Compound  Symmetry  System  Functional  Remark  Theoretical band gap [eV]  measured
SrCaO2  P4/mmm  -  GW (G0W0 from PBE)  -  5.36  -
tetragonal CuNaSe  P4/nmm  -  HSE06  -  1.26  -
InAl3Sb4  Amm2  +1% uniaxial strain along [001]  PBEsol  -  0.56  -
orthorhombic Ca2O6SnZr  Pmm2  -  HSE06@PBE  -  4.31  -
Ga2NAs  P3m1  +2.4% biaxial strain in the (0001) plane, other dimensions held  PBE  -  0.00  -
SnGeO4  P21/c  -  PBE  -  0.73  -
rhombohedral Co3Se2Sn2  R-3m  constrained to the Co3Sn2S2 lattice  PBEsol  -  0.00  -
hexagonal Al3N8V3  P-6  constrained to the Ga3V3N8 lattice  LDA  -  0.00  -
3R-MoSSe  -  -1% uniaxial strain parallel to [11-20]  HSE06@PBE  -  1.11  MoSSe (P3m1): optical gap 1.78 eV (film, 1 layer, 0 K, photoluminescence of the neutral exciton)
rhombohedral Al2InO6Y  R32  -  r²SCAN  -  2.98  -
rhombohedral As2B5NP2  R3m  -  HSE03  -  0.60  -
monoclinic titanium orthosilicate  C2/m  -  PBEsol  -  2.58  -
trigonal ordered InAs0.5Sb0.5  P3m1  -  B3PW91  -  0.00  InAs0.5Sb0.5 (alloy, zinc blende, F-43m): band gap 0.11 eV (film, 5 K, magneto-infrared transmission)
cubic CO4Si  F-43m  -  PBEsol  -  5.85  -
hexagonal AuCu7In4  P-6m2  pressure: 8 GPa  PBEsol  -  0.00  -
trigonal CuO2Zn  P3m1  pressure: 12 GPa  PBEsol  -  0.00  -
trigonal AlAs6GaIn4  P3m1  -  SCAN  -  0.21  -
SSeZr  -  2D sheet  PBE  -  0.57  -
rhombohedral Co3RuSi4  R3  biaxially strained by -1% in the (0001) plane  PBE  -  0.00  -
orthorhombic Co4RuSi10  Immm  biaxially strained by -0.75% in the (001) plane  r²SCAN  -  0.00  -
Heusler TiCo2Mn  Fm-3m  -  rSCAN  doubtful  0.00  -
ZrTiNb2Si4  Pmm2  -  r²SCAN  -  0.00  -
tetragonal O6PbSr2Ti  P4mm  -  PBE  -  0.59  -
NiAs-type PtSn  P6_3/mmc  -0.5% uniaxial strain parallel to [0001]  PBEsol  -  0.00  unstrained PtSn (B8_1, P63/mmc): band gap 0 eV (a metal, no gap)